Computed values

Crystal	Space group	System	Theory	Remark	Result	measured
orthorhombic CuMgPI	Pmm2	under an applied pressure of 1 GPa	r2SCAN meta-GGA	-	volume per atom 25.2 Å3/atom	-
hexagonal WVSb<sub>2</sub>	P-6m2	-	GGA-PBEsol	-	DOS within ~0.2 eV of E<sub>F</sub> 0.894 states/eV per atom; average v<sub>F</sub> 2.513 10⁵ m/s; maximum local spin moment 0.000 Bohr magnetons	-
alpha-Sn	Fd-3m	-	r2SCAN meta-GGA	without LO-TO splitting	highest-frequency Γ mode without LO–TO splitting 191 cm⁻¹	Sn (alpha (diamond cubic), Fd-3m): highest zone-centre phonon 196.7 cm⁻¹ (film, 300 K, Raman mapping)
monoclinic PtNi<sub>3</sub>Si<sub>4</sub>	Pm	(001) biaxial strain, ε = -0.5%	PET-OMat-S (machine-learned potential)	-	elastic strain energy 0.537 meV per atom; avg. in-plane stress (+ = tension) -1.311 GPa	-
monoclinic RbAlPBr	Cc	(100) biaxial strain, ε = +1.5%	PBE+D3(BJ)	-	calculated VBM–CBM gap 2.03 eV	-
Mo3RuNi2Si3	P3m1	+1% biaxial strain in the (0001) plane	DFT-LDA	doubtful	DOS within ~0.2 eV of E<sub>F</sub> 0.298 states/eV per atom	-
monoclinic WMo<sub>2</sub>S<sub>6</sub>	Cm	+0.75% uniaxial strain parallel to [010]	GFN1-xTB (tight binding)	-	elastic strain energy 0.487 meV per atom; σ (uniaxial, tension positive) 1.164 GPa	-
trigonal Al<sub>3</sub>BN<sub>4</sub>	P3m1	-	GGA-PBE	-	volume per atom 9.5 Å3/atom	-
monoclinic TaPt<sub>3</sub>Se<sub>8</sub>	P2/m	-	WC	doubtful: the average over energy may be far from the value at the Fermi level itself, and can even change the other way	DOS within ~0.4 eV of E<sub>F</sub> 0.365 states/eV per atom	-
PbSe	-	two-dimensional structure	PET-OMAD-S (machine-learned potential)	-	average in-plane Young's modulus of the sheet 16.64 N/m	-
cubic RuS<sub>2</sub>	Pa-3	constrained to the FeS<sub>2</sub> lattice	GGA-PBEsol	doubtful	orientationally averaged effective hole mass (harmonic average) 0.799 m_e	-
monoclinic Ga<sub>6</sub>PAs<sub>2</sub>Sb<sub>3</sub>	Pm	+1.5% uniaxial strain parallel to [001]	GGA-PBE	-	unit-cell edge length a 5.882 angstrom; unit-cell parameter b 4.203 angstrom; c lattice constant 12.83 angstrom; crystallographic density D<sub>x</sub> 5.048 g cm⁻³; avg. NN distance r<sub>NN</sub> 2.520 angstrom; shortest As–X distance (X in the first shell) 2.488 angstrom	-
monoclinic VPtNi<sub>2</sub>Si<sub>4</sub>	Pm	-	revTPSS	doubtful: it includes the strain energy of another functional's geometry	formation energy per atom -0.35 eV/atom	-
trigonal ZnHgSTe	P3m1	-	Stillinger-Weber (force field)	-	VRH shear modulus G 23.84 GPa; E<sub>VRH</sub> 63.71 GPa; C<sub>11</sub> 98.85 GPa; C<sub>12</sub> 51.11 GPa; C<sub>13</sub> 45.31 GPa; C<sub>33</sub> 102.2 GPa	-
cubic RuRhNiAl	F-43m	-	GGA-PBE	-	DOS within ~0.2 eV of E<sub>F</sub> 0.998 states/eV per atom; average v<sub>F</sub> 2.449 10⁵ m/s; spin polarisation in the vicinity of the Fermi level 16.79 %; maximum local spin moment 0.766 Bohr magnetons	-
hexagonal BaNbO<sub>3</sub>	P6<sub>3</sub>/mmc	-	SevenNet-l3i5 (machine-learned potential)	without LO-TO splitting	highest-frequency Γ mode without LO–TO splitting 638 cm⁻¹	-
monoclinic ZrWMo<sub>2</sub>N<sub>4</sub>	P2/m	-1.5% uniaxial strain parallel to [010]	PET-MAD-S 1.6 (machine-learned potential)	-	elastic strain energy 2.752 meV per atom; σ (uniaxial, tension positive) -5.473 GPa	-
orthorhombic Pb<sub>2</sub>BiNbO<sub>6</sub>	Amm2	-	GGA-PBEsol	-	volume per atom 16.8 Å3/atom	-
trigonal GaAl<sub>2</sub>Sb<sub>3</sub>	P3m1	-	PET-MAD-S 1.6 (machine-learned potential)	-	C<sub>44</sub> 23.35 GPa; Hill-averaged Poisson ratio 0.275; theoretical Vickers hardness (H<sub>v</sub>, empirical model) 4.022 GPa; polycrystalline longitudinal elastic wave velocity v<sub>l</sub> 4.315 km/s; transverse elastic wave velocity in the polycrystal 2.402 km/s; θ<sub>D</sub> from elastic constants 258.3 K	-
InAl3O6	Cm	-	MACE-MPA-0+D3(BJ) (machine-learned potential)	without LO-TO splitting	highest-frequency Γ mode without LO–TO splitting 866 cm⁻¹	-
CdMnTe2	P4/mmm	-	PET-OMat-S (machine-learned potential)	not the ground state	total energy with respect to the P-3m1 structure 30.66 meV per atom	-
monoclinic HfTi<sub>3</sub>O<sub>8</sub>	Cm	(100) biaxial strain, ε = -0.5%	GFN1-xTB (tight binding)	-	volume per atom 11.2 Å3/atom	-
hexagonal InGaS<sub>2</sub>	P6<sub>3</sub>mc	-	HSE06@PBE	-	calculated direct gap E<sub>g</sub>,dir 1.780 eV	-
HfVSe4	-	sheet	GGA-PBEsol	-	DOS within ~0.2 eV of E<sub>F</sub> 0.460 states/eV per atom; spin polarisation in the vicinity of the Fermi level 71.72 %; maximum local spin moment 1.160 Bohr magnetons	-